Zr2WTi2C5 [R-3m], at 8 GPa
functional: DFT-HSE06
atomic volume: 10.8 A^3/atom

Sn2Te5 [C2/m]
functional: DFT-PBEsol
atomic volume: 33.0 A^3/atom

Pb7S6Te [R-3m]
functional: DFT-r2SCAN
atomic volume: 27.7 A^3/atom

BaNiO3 (barium nickel oxide) [P63mc], (0001) in-plane biaxial strain of +2.25%
functional: BEEF-vdW
atomic volume: 14.4 A^3/atom
expt.: unstrained BaNiO3 (P63mc): volume = 13.20 Å³/atom (diffraction)

intermetallic TiNbMo5 [Fmm2], +0.5% uniaxial strain parallel to [010]
functional: DFT-PBEsol
atomic volume: 15.7 A^3/atom

LiUFe4As4 [Cmmm]
functional: PET-OMat-S (machine-learned potential)
atomic volume: 15.5 A^3/atom

InGa2AlP2N2 [P2], +2% uniaxial strain parallel to [010]
functional: DFT-r2SCAN
atomic volume: 16.5 A^3/atom

L21 FeCo2Ge, (001) in-plane biaxial strain of +2%
functional: mBEEF
atomic volume: 11.7 A^3/atom

ScMnSi (scandium manganese silicide) [P4/nmm]
functional: DFT (LDA)
atomic volume: 14.9 A^3/atom

C8H5ClN4 [P-1]
functional: r²SCAN+D3(BJ)
atomic volume: 11.0 A^3/atom
expt.: volume = 11.48 Å³/atom (187 K, diffraction)

Fe6O (iron oxide) [P-31m]
functional: TM
atomic volume: 11.2 A^3/atom

AgLiWO4 (silver lithium tungsten oxide) [I-4]
functional: DFT-r2SCAN
atomic volume: 15.8 A^3/atom